Computed values

Measurements on TiN (Fm-3m) find a shear modulus of 192 GPa (cubic), a Young's modulus of 350 GPa, a Poisson's ratio of 0.23 (298 K), a C11 of 625 GPa (cubic) and a C12 of 165 GPa (cubic). We ran OFR2 on TiN (titanium(III) nitride) and found that its isotropic shear modulus is 200 GPa, its polycrystalline Young's modulus E is 491 GPa, its ν_iso is 0.227, its single-crystal elastic constant C11 is 631 GPa, its single-crystal elastic constant C12 is 134 GPa and its single-crystal elastic constant C13 is 134 GPa.
When otavite (cadmium(II) carbonate) in R-3c, rhombohedral is calculated with DFT-PBEsol, the isotropic shear modulus is 34.6 GPa, the polycrystalline Young's modulus E is 93.3 GPa, the ν_iso is 0.348, the single-crystal elastic constant C11 is 187 GPa, the single-crystal elastic constant C12 is 98.6 GPa and the single-crystal elastic constant C13 is 78.1 GPa.
We ran PBE+D3 on cyanospinel dipotassium tetracyanozincate and found that its isotropic shear modulus is 4.03 GPa, its polycrystalline Young's modulus E is 11.2 GPa, its ν_iso is 0.392, its single-crystal elastic constant C11 is 25.2 GPa, its single-crystal elastic constant C12 is 13.5 GPa and its single-crystal elastic constant C13 is 13.5 GPa.
When sylvanite AuAgTe4 is calculated with optB86b-vdW, the isotropic shear modulus is 21.6 GPa, the polycrystalline Young's modulus E is 54.5 GPa, the ν_iso is 0.259, the single-crystal elastic constant C11 is 63.2 GPa, the single-crystal elastic constant C12 is 30.6 GPa and the single-crystal elastic constant C13 is 22.9 GPa.
As measured, RbCl (Fm-3m) has a shear modulus of 7.5 GPa (cubic, polycrystal, 293 K), a Young's modulus of 19 GPa (polycrystal, 298 K), a Poisson's ratio of 0.296 (rock salt, 300 K, Hill average of single-crystal elastic constants, resonance), a C11 of 36.1 GPa (single crystal, 300 K) and a C12 of 6.47 GPa. When rock-salt RbCl in Fm-3m is calculated with revPBE, the isotropic shear modulus is 6.52 GPa, the polycrystalline Young's modulus E is 16.3 GPa, the ν_iso is 0.253, the single-crystal elastic constant C11 is 22.9 GPa, the single-crystal elastic constant C12 is 5.1 GPa and the single-crystal elastic constant C13 is 5.1 GPa.
When LiCl (Fm-3m) is measured, the shear modulus is 20.04 GPa (rock salt, 300 K, Hill average of single-crystal constants, ultrasonic pulse), the Young's modulus is 47.97 GPa (NaCl structure, polycrystal, 298 K, Voigt-Reuss-Hill average of single-crystal constants, from single-crystal elastic constants), the Poisson's ratio is 0.245 (298 K), the C11 is 49.27 GPa (single crystal, 295 K) and the C12 is 22.6 GPa (300 K). When rock-salt LiCl in Fm-3m is calculated with rVV10, the isotropic shear modulus is 22.8 GPa, the polycrystalline Young's modulus E is 56.6 GPa, the ν_iso is 0.240, the single-crystal elastic constant C11 is 61.2 GPa, the single-crystal elastic constant C12 is 23.8 GPa and the single-crystal elastic constant C13 is 23.8 GPa.
When FeV2O4 in Fd-3m is calculated with vdW-DF2, the isotropic shear modulus is 38.3 GPa, the polycrystalline Young's modulus E is 107 GPa, the ν_iso is 0.393, the single-crystal elastic constant C11 is 198 GPa, the single-crystal elastic constant C12 is 150 GPa and the single-crystal elastic constant C13 is 150 GPa.
We ran vdW-DF2 on rock-salt strontium monoselenide in Fm-3m, cubic and found that its isotropic shear modulus is 26.7 GPa, its polycrystalline Young's modulus E is 65.4 GPa, its ν_iso is 0.225, its single-crystal elastic constant C11 is 89.5 GPa, its single-crystal elastic constant C12 is 14.6 GPa and its single-crystal elastic constant C13 is 14.6 GPa.
When BiFeO3 (R3c) is measured, the C11 is 215 GPa (by acoustic pump-probe spectroscopy, on a single crystal). When R-phase bismuth iron oxide is calculated with r2SCAN+D4, the isotropic shear modulus is 39.8 GPa, the polycrystalline Young's modulus E is 107 GPa, the ν_iso is 0.346, the single-crystal elastic constant C11 is 231 GPa, the single-crystal elastic constant C12 is 128 GPa and the single-crystal elastic constant C13 is 52.9 GPa.
Measurements on ZnSb (Pbca) find a shear modulus of 32.16 GPa (single crystal, 300 K, Hill average of ultrasonic elastic constants), a Young's modulus of 80.6 GPa (single crystal, 300 K, Hill average of ultrasonic elastic constants) and a Poisson's ratio of 0.253 (single crystal, 300 K, Hill average of ultrasonic elastic constants). We ran PBE0 on orthorhombic zinc monoantimonide and found that its isotropic shear modulus is 34.9 GPa, its polycrystalline Young's modulus E is 86.4 GPa, its ν_iso is 0.237, its single-crystal elastic constant C11 is 98.6 GPa, its single-crystal elastic constant C12 is 32.6 GPa and its single-crystal elastic constant C13 is 31.6 GPa.
We ran MS2 on chalcopyrite CGSe and found that its isotropic shear modulus is 30.8 GPa, its polycrystalline Young's modulus E is 80.5 GPa, its ν_iso is 0.306, its single-crystal elastic constant C11 is 94.5 GPa, its single-crystal elastic constant C12 is 55.8 GPa and its single-crystal elastic constant C13 is 56.5 GPa.
As measured, GaSb (F-43m) has a shear modulus of 35.4 GPa (zincblende, isotropic polycrystal average), a Young's modulus of 76 GPa (sphalerite), a Poisson's ratio of 0.248 (isotropic average of measured elastic constants), a C11 of 88.34 GPa (single crystal, 300 K) and a C12 of 40.4 GPa (cubic, 298 K). When GaSb (gallium(III) antimonide) is calculated with OFR2, the isotropic shear modulus is 33.4 GPa, the polycrystalline Young's modulus E is 85.2 GPa, the ν_iso is 0.274, the single-crystal elastic constant C11 is 94.1 GPa, the single-crystal elastic constant C12 is 47.1 GPa and the single-crystal elastic constant C13 is 47.1 GPa.